DFT results

LDA predicts that the (101) face of Ni2Pd in I4/mmm (5.2 Å thin film) has an electronic density of states near the Fermi level (within about 0.2 eV) of 2.070 states/eV per atom, a degree of spin polarisation around E_F of -83.93 % and a largest local spin magnetic moment μ_spin of 0.837 μ_B.

LDA gives AgLiS in Cmcm a formation energy from the elements of -0.66 eV/atom.

r2SCAN gives the (110) face of Ag2Li3 in P4/mmm (4.5 Å thin film) a work function Φ of 3.26 eV.

r²SCAN+rVV10 predicts that Co3PdSi8 in Cmmm (remark: doubtful: it includes the strain energy of another functional's geometry) has a formation energy from the elements of -0.37 eV/atom.

vdW-DF-cx gives substitutional lead on the hafnium site in ZrHfCN in R3m (1 of 7 replaced) an electronic density of states near the Fermi level (within about 0.4 eV) of 0.246 states/eV per atom.

BLYP gives Al2InN3 in P3m1 a calculated band-gap energy of 1.20 eV.

revPBE gives SnCsI2Br perovskite in P4/mmm (remark: doubtful: it includes the strain energy of another functional's geometry) a formation energy from the elements of -1.07 eV/atom.

PBEsol gives the (100) face of Bi2Pt in I4/mmm (5.1 Å thin film) a surface formation energy of 0.80 J m⁻².

HSE06@PBE gives an isolated sheet of CdSnSSe in R3m (layer count 3) (remark: doubtful) an electron affinity χ of 4.47 eV.

PBEsol predicts that Ti substituting for Zr in ZrWCO in R3m (1 in 7) has an electronic density of states near the Fermi level (within about 0.4 eV) of 0.326 states/eV per atom.

PBE gives the (001) face of TiSe in Pnma (9.3 Å thin film) (remark: doubtful: it includes the strain energy of another functional's geometry) a surface formation energy of 1.10 J m⁻².

r2SCAN gives vacancy-ordered double perovskite Cs2PtCl6 in Fm-3m a calculated band-gap energy of 2.27 eV. In experiments on it, the optical gap is 2.16 eV (powder).

revPBE predicts that a neutral oxygen interstitial defect in Si11C in Cm (Si-rich limit, 36-atom supercell) (remark: doubtful: it includes the strain energy of another functional's geometry) has a formation enthalpy of -2.07 eV.

r2SCAN gives substitutional antimony on the tantalum site in VNbTaN3 in P3m1 (1 of 4 replaced) an electronic density of states near the Fermi level (within about 0.4 eV) of 0.083 states/eV per atom.

PBEsol gives a neutral Zr vacancy in ZrTa5C6 in P-3m1 (48-atom cell, from the pure elements) a formation enthalpy of 6.32 eV.

HSE06@PBE predicts that WS2 in P63/mmc has a calculated band-gap energy of 1.34 eV. Measurements on it find a band gap of 1.49 eV (scanning tunnelling spectroscopy).